Computed values

At the r2SCAN level, PbLuCuSe2S (Pnma) shows a volume of 23.7 Å³/atom.
According to r2SCAN+rVV10, In2SiS4 (I222) has a volume of 25.9 Å³/atom.
At the r2SCAN level, MgMoO4 (P-421m) shows a volume of 10.9 Å³/atom. When MgMoO4 (C2/m) is measured, the volume is 13.23 Å³/atom (293 K, diffraction).
At the r2SCAN+D4 level, α-ZrNCl shows a volume of 20.0 Å³/atom. Experimentally, ZrNCl (R-3m) has a volume of 17.29 Å³/atom (diffraction).